Crystal, Space group, Functional, Remark, Cell volume per atom [Å^3/atom], measured
Hf3ZrO8, P-42m, PBEsol+U, -, 10.9, -
WMoP2I2, "Pmc21, orthorhombic", r²SCAN+D3(BJ), -, 22.5, -
bismuth oxyselenide, "Fmmm, orthorhombic", DFT-PBEsol, -, 18.2, Bi2O2Se (I4/mmm): volume = 18.49 Å³/atom (diffraction)
W2Mo, "I4/mmm, tetragonal", optB88-vdW, -, 16.0, -
NiPtAg6Cu8, "Pm, monoclinic", SevenNet-l3i5 (machine-learned potential), -, 14.5, -
L10 FeNi, P4/mmm, DFT-PBEsol, -, 10.9, volume = 11.49 Å³/atom (diffraction)
tin antimonide, "I-4m2, tetragonal", optB88-vdW, -, 30.3, SnSb (Fm-3m): volume = 28.79 Å³/atom (diffraction)
Y5In3O12, P1, DFT-r2SCAN, -, 13.3, -
BST50, "R3m, rhombohedral", revPBE, -, 13.2, -
TiSiC2, "P3m1, trigonal", PET-OMat-S (machine-learned potential), -, 11.9, -
C16 Al2Cu, -, EAM (force field), -, 14.7, volume = 14.96 Å³/atom (diffraction)
InAlO3, "Cm, monoclinic", DFT-PBE, -, 11.6, -
Sb2S2Te, C2/m, PET-MAD-S 1.6+D3(BJ) (machine-learned potential), -, 26.8, -
LiCa2Ag3, "P-3m1, trigonal", DFT-PBE, -, 23.5, -
Ba2WTeO8, "I-4, tetragonal", MACE-MPA-0 (machine-learned potential), -, 17.7, -
VNb2N3, "P-62m, hexagonal", PET-MAD-S 1.6 (machine-learned potential), -, 10.2, -
VCr2AlO6, "R3, rhombohedral", DFT-PBE, not the ground state, 9.7, -
Ga4Se3S, "Cm, monoclinic", rVV10, -, 24.8, -
LiPd5PtCd, "P4/mmm, tetragonal", PET-OMat-S (machine-learned potential), -, 15.5, -
In2NAs, "R3m, rhombohedral", PET-OMAD-S (machine-learned potential), -, 21.3, -
Ba3SrSn4O12, "Im-3m, cubic", SevenNet-l3i5 (machine-learned potential), -, 14.5, -
Ga4PAs2Sb, Pm, MACE-MPA-0 (machine-learned potential), -, 24.4, -
TiCrS2, P-3m1, DFT-PBE, -, 14.8, -
InGaAlP3, "P3m1, trigonal", DFT-PBE, -, 22.7, -